orthorhombic La$_2$In$_3$Si (Pmm2)
functional: r²SCAN
reflection dip wavelength λ$_{dip}$: 530 nm
reflectance at the local minimum of the reflection spectrum: 44 %

SrNi(PO4)2 (C2/m)
functional: r²SCAN+U shifted to the HSE06 gap
long-wavelength refractive index: 2.14
clamped-ion dielectric permittivity ε(∞): 4.58
589 nm refractive index: 2.41
double refraction at long wavelengths: 0.189
589 nm birefringence: 0.377
direct absorption edge (α = 1 μm⁻¹): 2.52 eV

triclinic Zr$_2$ON$_2$ (P1)
functional: HSE
computed E$_g$: 2.6 eV

rhombohedral Sc$_4$Ni$_2$CuAg (R$\bar{3}$m)
functional: r²SCAN
first-neighbor distance r(Sc–Cu): 2.72 Å
first-neighbor distance r(Sc–Ni): 2.73 Å
first-neighbor distance r(Sc–Ag): 2.83 Å

monoclinic Ag$_2$FeSbO$_6$ (P2$_1$/c)
functional: r²SCAN+U
m$_h$* (∥ b): 5.1 m0
hole effective mass at 11° from the normal to the bc plane: 10 m0
hole effective mass at 11° from the c axis: 12 m0

Y8CoSn2 (C2/m)
functional: r²SCAN
computed E$_g$: 0.0 eV

trigonal HgMnTiI$_6$ (P312)
functional: r²SCAN+U+rVV10
magnitude of the spin contribution to the manganese magnetic moment in the presence of SOC: 4.58 μ_B
magnitude of the spin contribution to the titanium magnetic moment in the presence of SOC: 1.56 μ_B

RbNaB2Cl8 (R-3m)
functional: HSE
computed E$_g$: 7.0 eV

monoclinic RbCuHfSe$_3$ (P2$_1$/m)
functional: HSE
computed direct band gap: 1.14 eV
computed E$_g$^SOC: 1.08 eV
computed minimum vertical band gap in the presence of SOC: 1.11 eV
expt.: RbCuHfSe3 (Cmcm): band gap 1.2 eV (powder, diffuse reflectance)

monoclinic Sr$_3$Pt$_4$In$_7$ (C2/m)
functional: r²SCAN
Sr 4d PDOS at E$_F$ (states/eV/Sr atom): 0.34
Pt 5d PDOS at E$_F$ (states/eV/Pt atom): 0.21
In 5s PDOS at E$_F$ (states/eV/In atom): 0.050
In 5p PDOS at E$_F$ (states/eV/In atom): 0.38

monoclinic HfMnAs (P2$_1$/m)
functional: r²SCAN
average Bader charge of Hf: 1.43 e
average Bader charge of Mn: 0.18 e
average Bader charge of As: -1.62 e

cubic Er$_4$Ir$_7$Ge$_6$ (Im$\bar{3}$m), 193Ir Mössbauer effect
functional: r²SCAN
average isomer shift relative to Ir metal: -0.20 mm/s

cubic HfRhSn (F$\bar{4}$3m)
functional: r²SCAN
average Bader charge of Hf: 1.72 e
average Bader charge of Rh: -1.63 e
average Bader charge of Sn: -0.09 e

monoclinic Cs$_2$Ag$_2$ThSe$_4$ (C2/m)
functional: r²SCAN+rVV10
m$_e$*: 0.72 m0

cubic Ba$_2$DyReO$_6$ (Fm$\bar{3}$m)
functional: r²SCAN
reflection dip wavelength λ$_{dip}$: 690 nm
reflectance at the local minimum of the reflection spectrum: 2 %

orthorhombic CoCl$_2$·H$_2$O (Pna2$_1$)
functional: r²SCAN+U+rVV10 shifted to the HSE06 gap
direct absorption edge (α = 1 μm⁻¹): 4.68 eV
computed onset energy in excess of the band gap E$_g$: 0.38 eV
direct absorption edge (α = 10 μm⁻¹): 5.53 eV
absorption coefficient at 589 nm from direct transitions: 0.00 per μm
η$_{max}$ of an ideal 0.5 μm thick solar cell (direct transitions only): 0.0 %